Simulation summary

DFT-HSE06 predicts that the neutral S self-interstitial (S_i) in triclinic Sr2B2S5 in #1 (36-atom cell) has a computed largest gap near E_F of 3.598 eV and a computed E_gap (HOMO-LUMO) of 3.598 eV.
DFT-r2SCAN gives neutral N in an interstitial position (N_i) in monoclinic AlGa2NiRh2Hf3 in #8 (27-atom cell, from the pure elements) (remark: doubtful) a defect formation energy of -0.9 eV.
MACE-MPA-0 (machine-learned potential) predicts that the (0001) surface of rhombohedral Ni3Se2 in R32 (19.0 Å film) has a surface energy σ of 1.0 J m⁻².
Experiment gives ThBa2S6 (P42/nmc) a band gap of 2.46 eV (optical measurement). r²SCAN+SOC predicts that tetragonal ThBa2S6 in #137 has a computed smallest direct gap of 1.648 eV.
DFT-r2SCAN predicts that the (001) face of monoclinic AgCaSr in #12 (14.5 Å film) has a mean nearest-neighbour distance of 3.100 angstrom, a film thickness t from the outermost nuclear positions of 13.35 angstrom and a minimum nearest-neighbour distance of 2.921 angstrom.
DFT-r2SCAN predicts that Bi substituting for S in Ag3AsS4 in I-42m (1 in 32) has a substitutional energy of 1.4 eV.
DFT-r2SCAN gives triclinic In3TeSeS2 in #2 a formation energy from the elements of -0.6 eV per atom.
DFT-HSE06 predicts that ZrMnGe2 in P4/nmm has a density of states within about 0.4 eV of the Fermi energy of 0.338 states/eV per atom, a spin polarization near E_F of 4.38 % and a largest atomic spin magnetic moment of 4.165 μB.
DFT-PBEsol predicts that a neutral Al-on-P antisite (Al_P) in trigonal Al2InPSb2 in #156 (54-atom cell, from the pure elements) has a defect formation energy of 1.8 eV.
PET-OMat-S (machine-learned potential) predicts that Ca-site Zr (Zr_Ca) in tetragonal Al4AuPd3Ca2 in #115 (1 in 8) has a substitutional energy of 0.7 eV.
DFT-r2SCAN gives triclinic VOF2 in #1 a largest atomic spin magnetic moment of 1.370 μB.
Experimentally, undoped ZrSiO4 (body-centred tetragonal, I41/amd) has a band gap of 6.5 eV (approximate). r²SCAN0 gives Si-site C (C_Si) in zircon (ZrSiO4) (25% C) a computed largest gap near E_F of 7.133 eV and a computed E_gap (HOMO-LUMO) of 7.133 eV.